{"compound": "SnNi2Tb2", "space_group": "P4/mbm, no. 127", "method": "PBE", "V/N [A^3/atom]": 20.1}
{"compound": "In5PAs4", "space_group": "Imm2, no. 44", "method": "GFN1-xTB (tight binding)", "V/N [A^3/atom]": 27.8}
{"compound": "Ga4CaO7", "space_group": "C2/c, no. 15", "system": "+1.5% uniaxial strain parallel to [010]", "method": "r2SCAN", "V/N [A^3/atom]": 13.7, "measured": "unstrained Ga4CaO7 (C2/c): volume 13.36 Å³/atom (diffraction)"}
{"compound": "Au2Pd6Re", "space_group": "C2/m, no. 12", "system": "-0.5% (010) biaxial strain", "method": "PET-OMat-S (machine-learned potential)", "V/N [A^3/atom]": 15.6}
{"compound": "ScInS2", "space_group": "P63/mmc", "system": "+1% biaxial strain in the (10-10) plane", "method": "HSE06", "V/N [A^3/atom]": 22.9}
{"compound": "VInSrBaO6", "space_group": "F-43m, no. 216", "method": "PET-OMat-S (machine-learned potential)", "V/N [A^3/atom]": 13.5}
{"compound": "Co2LaAs2", "space_group": "I4/mmm, no. 139", "method": "SevenNet-l3i5 (machine-learned potential)", "V/N [A^3/atom]": 17.4, "measured": "volume 17.21 Å³/atom (298 K, diffraction)"}
{"compound": "NbTaSe5", "space_group": "C2/m, no. 12", "method": "r2SCAN", "V/N [A^3/atom]": 28.5}
{"compound": "IrCo2TiSi5", "space_group": "P3m1, no. 156", "system": "-0.5% (0001) biaxial strain", "method": "MS-PBEl", "V/N [A^3/atom]": 13.9}
{"compound": "Ga3AsTe3", "space_group": "R3m, no. 160", "method": "BEEF-vdW", "remark": "doubtful: it relaxed to a cell whose proportions differ from the given one's by over 8%", "V/N [A^3/atom]": 33.4}
{"compound": "CeCs2I6", "space_group": "P-3m1, no. 164", "method": "PBEsol+D3(BJ)", "V/N [A^3/atom]": 41.0}
{"compound": "Ga2AlP3", "space_group": "Cm", "method": "r2SCAN", "V/N [A^3/atom]": 20.3}
{"compound": "GaNbHf2", "space_group": "Cmcm, no. 63", "method": "HISS", "V/N [A^3/atom]": 19.1}
{"compound": "B2 FeCo", "space_group": "Pm-3m, no. 221", "method": "optB86b-vdW", "V/N [A^3/atom]": 11.2, "measured": "volume 11.66 Å³/atom (diffraction)"}
{"compound": "NbCrF6", "space_group": "P4/mmm, no. 123", "system": "moments aligned ferromagnetically", "method": "r2SCAN", "V/N [A^3/atom]": 15.9, "measured": "NbCrF6 (I4/mmm): volume 16.22 Å³/atom (293 K, diffraction)"}
{"compound": "Bi9Cd4Sr9", "space_group": "Pbam, no. 55", "system": "+2% (010) biaxial strain", "method": "PBEsol", "V/N [A^3/atom]": 34.5}